r2SCAN predicts that intermetallic La₄Pt₃Ni [No. 25] has a density of electronic states g(E) within roughly 0.4 eV on either side of the Fermi level of 0.732 states/eV per atom.

r2SCAN gives a substitutional Hf impurity at the Mo site in intermetallic TiTaMoRu [No. 216] (substitution level 1/8) a density of electronic states g(E) within roughly 0.4 eV on either side of the Fermi level of 0.636 states/eV per atom.

BEEF-vdW predicts that Y5Si3 [P63/mcm] has a density of electronic states g(E) within roughly 0.4 eV on either side of the Fermi level of 0.661 states/eV per atom.

BEEF-vdW gives YRu4Sn6 [I-42m] a density of electronic states g(E) within roughly 0.4 eV on either side of the Fermi level of 0.576 states/eV per atom.

r²SCAN+D3(BJ) predicts that a neutral missing Zn atom (14-fold site) in intermetallic Cu₄Zn₈Sn [No. 12] (26-atom simulation cell) has a density of electronic states g(E) within roughly 0.4 eV on either side of the Fermi level of 0.275 states/eV per atom.

HSE12s gives a substitutional P impurity at the C site (next to 3 Mo and 3 Zr) in zirconium titanium molybdenum carbide (Zr₂TiMoC₄) [No. 160] (substitution level 1/16) (remark: doubtful: the cell, or its vacuum, may be too small for this result) a density of electronic states g(E) within roughly 0.4 eV on either side of the Fermi level of 0.144 states/eV per atom.

r2SCAN predicts that neutral Mo on the Ag site in intermetallic NbMo₅PtAg [No. 25] (32-atom simulation cell) has a density of electronic states g(E) within roughly 0.4 eV on either side of the Fermi level of 0.887 states/eV per atom.

PBEsol gives EuRu2P2 [I4/mmm] a density of electronic states g(E) within roughly 0.4 eV on either side of the Fermi level of 1.233 states/eV per atom, a spin polarization P close to the Fermi level of 72.12 % and a max. atomic spin moment ms of 6.675 μB.

PBEsol predicts that a substitutional Ge impurity at the Al site (12-fold site) in intermetallic Ti₆Ni₇Al₁₆ [No. 225] (substitution level 1/16) has a density of electronic states g(E) within roughly 0.4 eV on either side of the Fermi level of 0.429 states/eV per atom.

r²SCAN+SOC gives a neutral missing Pd atom in platinum palladium germanide (Pt₂PdGe) [No. 69] (32-atom simulation cell) a density of electronic states g(E) within roughly 0.4 eV on either side of the Fermi level of 0.371 states/eV per atom.

LDA (VWN) predicts that Ga substituting for Ge in Zr3RuAl3Ge2 [P31m] (1 in 6) has a density of electronic states g(E) within roughly 0.4 eV on either side of the Fermi level of 0.533 states/eV per atom.

rev-vdW-DF2 gives ordered Sn₀.₁₈₇₅Si₀.₃₁₂₅Ge₀.₅ [No. 160] a density of electronic states g(E) within roughly 0.4 eV on either side of the Fermi level of 0.087 states/eV per atom.

TASK predicts that a neutral missing W atom (next to 4 S and 2 Te) in a sheet of NbS₅TeW₂ (27-atom simulation cell) has a density of electronic states g(E) within roughly 0.4 eV on either side of the Fermi level of 0.350 states/eV per atom.

r2SCAN gives a substitutional Al impurity at the B site in platinum boride (Pt₃B) [No. 182] (substitution level 1/6) a density of electronic states g(E) within roughly 0.4 eV on either side of the Fermi level of 0.468 states/eV per atom.

HSE06 predicts that a substitutional W impurity at the Pu site in rock-salt PuSb (dopant: W, 25%) has a density of electronic states g(E) within roughly 0.4 eV on either side of the Fermi level of 0.317 states/eV per atom, a spin polarization P close to the Fermi level of 77.89 %, a total spin moment per cell of 17.98 μB and a max. atomic spin moment ms of 4.841 μB.

LDA gives a substitutional Pb impurity at the In site in scandium indium hafnium nitride (ScIn₂Hf₄N₇) [No. 12] (substitution level 1/4) a density of electronic states g(E) within roughly 0.4 eV on either side of the Fermi level of 0.191 states/eV per atom.

HSE06 gives a substitutional Ti impurity at the Hf site (site 1 of 3) in C₄Hf₅N [No. 12] (substitution level 1/15) a density of electronic states g(E) within roughly 0.4 eV on either side of the Fermi level of 0.122 states/eV per atom.

HSE12s gives intermetallic Ba₂Au₄Zn₃Ga [No. 115] a density of electronic states g(E) within roughly 0.4 eV on either side of the Fermi level of 0.411 states/eV per atom.

HISS gives a substitutional Zn impurity at the Ag site (next to 12 Ag) in intermetallic RhAg₇ [No. 225] (dopant: Zn, 14.3%) a density of electronic states g(E) within roughly 0.4 eV on either side of the Fermi level of 0.274 states/eV per atom.

HSE12 predicts that intermetallic RuCu₅ [No. 6] has a density of electronic states g(E) within roughly 0.4 eV on either side of the Fermi level of 0.253 states/eV per atom.

PBEsol gives Co5Al5Ga [Imm2] a density of electronic states g(E) within roughly 0.4 eV on either side of the Fermi level of 0.470 states/eV per atom and a mixing enthalpy with respect to Immm Co₅Ga₆ and Immm Co₅Al₆ of -8.279 meV atom⁻¹.

r2SCAN gives a neutral missing Ca atom in intermetallic Ca₂CuGa₃Al₄ [No. 115] (30-atom simulation cell) a density of electronic states g(E) within roughly 0.4 eV on either side of the Fermi level of 0.281 states/eV per atom.

LDA gives a substitutional Lu impurity at the Y site in yttrium boride (YB₄) [No. 127] (substitution level 1/8) a density of electronic states g(E) within roughly 0.4 eV on either side of the Fermi level of 0.117 states/eV per atom.

PBEsol gives a neutral missing Ti atom (site 3 of 3) in niobium titanium oxide (NbTi₃O₈) [No. 25] (24-atom simulation cell) a density of electronic states g(E) within roughly 0.4 eV on either side of the Fermi level of 0.682 states/eV per atom.

HSE06 predicts that a substitutional Zr impurity at the Fe site (site 1 of 2) in iron oxide (Fe₃O₄) [No. 38] (substitution level 1/18) has a density of electronic states g(E) within roughly 0.4 eV on either side of the Fermi level of 0.087 states/eV per atom, a spin polarization P close to the Fermi level of -30.53 %, a total spin moment per cell of 4 μB and a max. atomic spin moment ms of 4.080 μB.

TM gives intermetallic PtCuAl₆ [No. 47] a density of electronic states g(E) within roughly 0.4 eV on either side of the Fermi level of 0.357 states/eV per atom.

r²SCAN+rVV10 gives PbRu2TiO6 [R3] a density of electronic states g(E) within roughly 0.4 eV on either side of the Fermi level of 0.405 states/eV per atom, a spin polarization P close to the Fermi level of -78.78 % and a max. atomic spin moment ms of 0.802 μB.

v2-sregTM gives ordered V₂Al₂.₅Ga₀.₅ [No. 2] a density of electronic states g(E) within roughly 0.4 eV on either side of the Fermi level of 0.464 states/eV per atom.

Experiment gives CrGdO4 (I41/amd) an ordered moment of 6.8 μB (for Gd, 2 K, neutron powder diffraction). PBEsol predicts that zircon-type CrGdO₄ has a density of electronic states g(E) within roughly 0.4 eV on either side of the Fermi level of 0.432 states/eV per atom, a spin polarization P close to the Fermi level of 87.71 % and a max. atomic spin moment ms of 6.891 μB.

HISS predicts that a neutral missing Sn atom in hafnium tin nitride (Hf₃SnN₂) [No. 194] (36-atom simulation cell) has a density of electronic states g(E) within roughly 0.4 eV on either side of the Fermi level of 0.251 states/eV per atom.

r2SCAN gives neutral Hf on the Nb site in intermetallic HfNbRh₆ [No. 123] (32-atom simulation cell) a density of electronic states g(E) within roughly 0.4 eV on either side of the Fermi level of 0.720 states/eV per atom.

LDA predicts that As₂Ga₃In₄Sb₅ [No. 1] has a density of electronic states g(E) within roughly 0.4 eV on either side of the Fermi level of 0.516 states/eV per atom.